Calculated properties

orthorhombic SrZnO2 (strontium zinc oxide) (Pnma, #62)
functional: HSE06
calculated E_gap: 3.84 eV
experiment: SrZnO2 (Pnma): band gap = 3.95 eV (nanostructure, optical absorption edge)

cubic Y3Ga5O12 (yttrium gallium garnet) (Ia-3d, #230)
functional: r²SCAN
calculated E_gap: 4.27 eV
experiment: optical gap = 5.93 eV (8 K, host exciton peak)

trigonal Tl2Si4O9 (P-3, #147)
functional: r²SCAN
net spin moment: 0.00 Bohr magnetons per atom

tetragonal LaIrP (I41md, #109)
functional: r²SCAN
E_f: -1.32 eV per atom

(100) alpha-LiFeO2-type lithium indium oxide surface
functional: band alignment in G0W0 (on r²SCAN's bands)
quasiparticle ionisation energy (IE) from G_0W_0: 6.90 eV
one-shot GW electron affinity at the most stable facet: 2.90 eV

(210) cubic YNiSb surface (F-43m, #216), nonmagnetic calculation
functional: r²SCAN
surface formation energy: 1.42 J/m^2

tetragonal Li2PbZnO4 (I-4, #82)
functional: QSGW with the vertex
bandgap Eg (QSGW + vertex): 3.76 eV
Eg^dir (QSGW + vertex): 3.76 eV

LuOs2As2 (I4/mmm), (001) surface, another cut
functional: r²SCAN+rVV10
surface formation energy: 1.04 J/m^2

fergusonite lutetium tantalate (C2/c, #15)
functional: r²SCAN
high-frequency dielectric constant ε∞: 4.41
lowest Γ-point optical vibrational wavenumber: 103 cm^-1
highest Γ-point phonon frequency including LO–TO splitting: 832 cm^-1
experiment: LuTaO4 (M'-type fergusonite, P2/a, P2/c): electronic permittivity = 4.18 (ceramic, 300 K, infrared reflectivity fit)

rhombohedral calcium uranate
functional: r²SCAN
D_calc: 7.44 g/cm3
cohesive energy: 6.63 eV per atom
experiment: density = 7.45 g/cm³

monoclinic TiOF (titanium(III) oxyfluoride) (P21/c, #14)
functional: r²SCAN+D4
remark: the magnetic order is undecided
net spin moment: 0.33 Bohr magnetons per atom

(001) ThCr2Si2-type BaRh2As2 surface
functional: PBE
work function Φ: 1.48 eV